Simulation summary

We ran PBEsol on Ga₂SSe₂ (Imm2) and found that its VRH shear modulus G is 21.52 GPa, its E_VRH is 52.94 GPa, its VRH Poisson's ratio is 0.230, its longitudinal sound velocity v_l (polycrystalline) is 3.625 km/s and its polycrystalline transverse sound velocity is 2.147 km/s.
When Hg3ZnSeTe3 (Cm) is calculated with PBEsol, the lowest zone-center optical phonon frequency (negative if imaginary) is 17.44 cm⁻¹.
When AlMg (Pmmm) is calculated with r²SCAN-L, the cell volume per atom is 18.4 Å^3/atom.
We ran PET-MAD-S 1.6 (machine-learned potential) on monoclinic hafnium molybdate (C2/c) (-1% biaxial strain in the (001) plane) (remark: without LO-TO splitting) and found that its highest optical phonon frequency at Γ is 980 cm⁻¹.
When Cu3S4Sb (I-42m) is measured, the volume is 19.55 Å³/atom (diffraction). We ran PBEsol on famatinite (Cu₃S₄Sb) and found that its cell volume per atom is 18.9 Å^3/atom.
We ran rVV10 on As₂F₂O₆Zr (P3̄m1) (at 6 GPa) and found that its cell volume per atom is 12.4 Å^3/atom.
We ran OFR2 on Ba₄GeP (P4/mmm) (+5.4% shear strain between [110] and [001]) and found that its electronic density of states near the Fermi level (within about 0.2 eV) is 0.669 states/eV per atom, its ΔE vs. the undeformed cell is 1.831 meV per atom and its τ is 0.376 GPa.
We ran r²SCAN+D3(BJ)-ATM on Cu₂LaLuO₂Se₂ (P4mm) (remark: without LO-TO splitting) and found that its highest optical phonon frequency at Γ is 498 cm⁻¹.
When Cu₃Ga₂Zn (P4/mmm) is calculated with r²SCAN (remark: without LO-TO splitting), the highest optical phonon frequency at Γ is 196 cm⁻¹.
We ran SOGGA on Hg₂MgS₃ (Cc) and found that its electron effective mass m* is 0.09 m_0.
When IrSiY₂ (Amm2) is calculated with HSE06 (remark: without LO-TO splitting), the highest optical phonon frequency at Γ is 336 cm⁻¹.
When CuGaCl4 (I-4) is calculated with BEEF-vdW, the electron effective mass m* is 0.58 m_0.